Benchmark for Eu3RuO7 (Cmcm)

Volume
- lab: 13.16 Å³/atom (294 K, diffraction)
- calculated, r²SCAN: 13.21 Å³/atom